[AK13] CTe2 [P4_2/mnm], external pressure of 0.5 GPa: computed band gap = 1.35 eV
[HSE06] TlI-type SnS, biaxial ε∥ = -1%, (010) plane: computed band gap = 0.48 eV [observed: unstrained SnS (orthorhombic, Pnma): band gap = 1.1 eV (approximate)]
[mBEEF] TaTiMoPd [P4mm]: computed band gap = 0.00 eV
[optB88-vdW] hcp Fe [P6_3/mmc], uniaxial strain ∥ [1-100]: +3%: computed band gap = 0.00 eV [observed: unstrained Fe (Im-3m): band gap = 0 eV (a metal, no gap)]
[mBEEF] CoRhAs2 [P2_1/m]: computed band gap = 0.00 eV
[PBEsol] Cs2BaSrTe2F2 [P4mm], at 1.5 GPa: computed band gap = 1.15 eV
[HSE06] Ta9Cu [Cmmm], external pressure of 4.5 GPa: computed band gap = 0.00 eV
[PBEsol] Ba2UZnO6 [Fm-3m]: computed band gap = 1.74 eV
[r2SCAN] ordered GeS0.25Se0.25Te0.5 [P-4m2]: computed band gap = 0.00 eV
[BEEF-vdW] Ti3Rh2NiGa2Al [Amm2]: computed band gap = 0.00 eV
[HISS] Mn3Si [Pm-3n], using the Mo3Si cell parameters: computed band gap = 0.00 eV [observed: unstrained Mn3Si (Fm-3m): band gap = 0 eV (a metal, no gap)]
[GW (G0W0 from PBE)] InAl3P4 [P-4m2]: computed band gap = 2.20 eV
[PBEsol0] HfSnS4 [P2/m]: computed band gap = 1.47 eV
[LDA+U] IrSi4O10 [P4/ncc]: computed band gap = 0.35 eV
[HISS+SOC] RnF3 [P2_1/c], using the XeF3 cell parameters: computed band gap = 3.57 eV
[mBJ] Ag2HgSiSeTe3 [Cm]: computed band gap = 0.73 eV